First-principles data

crystal & space group & system & theory & remark & result & experimental value \\
\hline
romarchite (SnO) & - & Sb$_\text{Sn}$ center, 12.5% Sb & DFT (LDA) & - & N(E) within ~0.4 eV of E$_F$ 0.121 states/eV per atom & - \\
ordered Si$_{0.5}$Sn$_{0.25}$Ge$_{0.25}$ & #123 & - & PET-OMAD-S (machine-learned potential) & - & θ$_D$^el 305.3 K & - \\
HfGeZrTiO$_8$ & #6 & N$_\text{O}$ center (next to 1 Hf and 2 Ti), 6.25% N & BLYP & - & net magnetic moment of the simulation cell (spin only) 0.999 μB; largest local magnetic moment (spin contribution) 0.508 μB & - \\
(0 1 0) Ta$_2$VW$_3$ surface & #65 & 6.8 Å film & DFT-PBE & doubtful: it includes the strain energy of another functional's geometry & specific surface energy 2.91 J m-2 & - \\
ordered W$_{0.5}$Mo$_{0.5}$SSe & #187 & Sb$_\text{W}$ center, 1 in 4 & DFT (LDA) & doubtful & net magnetic moment of the simulation cell (spin only) 0.010 μB; largest local magnetic moment (spin contribution) 0.002 μB & - \\
CuNi3 & - & (111) film, about 8 Å thick & AM05 & - & N(E) within ~0.2 eV of E$_F$ 1.425 states/eV per atom; spin polarisation near the Fermi level -72.73 %; largest local magnetic moment (spin contribution) 0.570 μB & - \\
Ga$_2$NP & #160 & - & SevenNet-l3i5 (machine-learned potential) & - & volume 16.3 Å3/atom & - \\
(1 0 0) RuCoSi$_2$ surface & #4 & 9.2 Å film & DFT (LDA) & - & N(E) within ~0.2 eV of E$_F$ 0.510 states/eV per atom; largest local magnetic moment (spin contribution) 0.001 μB & - \\
NiSi & - & (010) film, about 10 Å thick & DFT-PBE & - & N(E) within ~0.2 eV of E$_F$ 0.354 states/eV per atom & - \\
ordered Cd$_{0.75}$Hg$_{0.25}$S$_{0.75}$Se$_{0.25}$ & #156 & neutral Se$_\text{i}$ center, 32-atom cell, from the pure elements & DFT-PBE & doubtful: it includes the strain energy of another functional's geometry & defect formation energy 1.65 eV & - \\
(0 1 0) CuGaSeTe surface & #9 & 4.2 Å film & RPBE & - & E$_{vac}$ − E$_{VBM}$ 5.02 eV & - \\
(0 0 1) monoclinic HfO$_2$ surface & #14 & 7.8 Å film & DFT-PBEsol & - & mean nearest-neighbour (NN) spacing 1.994 Å; slab thickness between the outermost nuclei 7.192 Å; minimum interatomic distance 1.973 Å & - \\
(1 1 0) AlSb surface & - & 8.7 Å film & DFT-PBE & - & E$_{vac}$ − E$_{VBM}$ 4.85 eV & ionisation energy 5.22 eV ((110) face) \\
TaCo2Ag & Fm-3m & - & PET-OMat-S (machine-learned potential) & - & volume 13.7 Å3/atom & - \\
alpha-MoO3 & Pnma & sheet, 2 layers & rev-vdW-DF2 & - & cleavage energy 0.28 J m-2 & - \\
K$_3$ZnH$_5$ & #140 & neutral V$_\text{K}$ center (10-fold site), 36-atom cell, from the pure elements & DFT-PBEsol & - & defect formation energy 3.36 eV & - \\